Formula, Symmetry, System, Method, Theoretical band gap [eV], measured
NaGaAs, "C2/m, no. 12", -, rSCAN, 0.42, -
Zn2Si, "R-3m, no. 166", -, r2SCAN, 0.00, -
SnBr2, C2/m, -, HISS, 2.73, "SnBr2 (Pnma): band gap = 3.4 eV (powder, 300 K, diffuse reflectance)"
ScIrRh6, "Fm-3m, no. 225", -, PBEsol+DMFT, 0.00, -
SrAuGe, P-6m2, -, HSE06, 0.00, -
Ti2Ge5C7, "R3m, no. 160", -, PBEsol, 0.84, -
Ca3ZnAg2, "P4/mmm, no. 123", -, HSE06, 0.00, -
Y2InSi, "Amm2, no. 38", -, LDA, 0.00, -
Ta4Si3GeS4, "I-42m, no. 121", -, HSE06, 0.00, -
Li5VO5, "C2/m, no. 12", on the lattice of Li5NbO5, vdW-DF2, 1.18, -
Sn7Se5Te2, "R-3m, no. 166", +6.75% shear strain between [11-20] and [0001], SG4, 0.00, -
TlIn3F4, "I4mm, no. 107", -, rVV10, 1.64, -
LaYO2H2, P-4m2, 1 + 1 superlattice, r2SCAN, 3.52, -
β-Y2Si2O7, "C2/m, no. 12", -2% biaxial strain in the (001) plane, HISS, 7.69, -
CoIr3, "P4/mmm, no. 123", -, PBEsol+DMFT, 0.00, -
RbIrS2, "R3m, no. 160", -, r2SCAN, 1.53, -